Computed values

r2SCAN meta-GGA predicts that LiAgPb2Br6 (space group #146) has an effective mass of electrons of 1.10 m_e. HSE06 hybrid DFT predicts that CdCoSnSe4 (space group #82) (remark: not the ground state) has a calculated energy gap of 1.7 eV. r2SCAN meta-GGA predicts that ordered Cd0.5Zn0.5Se (space group #160) (+2% biaxial strain parallel to (0001)) has a calculated energy gap of 1.2 eV. Experimentally, unstrained Cd0.5Zn0.5Se (alloy, F-43m) has a band gap of 2.1 eV (experimental value quoted from Adachi's 2009 compilation). DFT-LDA gives WSi (space group #129) (+2% [100] uniaxial strain, lateral dimensions fixed) (remark: without LO-TO splitting) an ω_max(Γ) of 377 cm-1.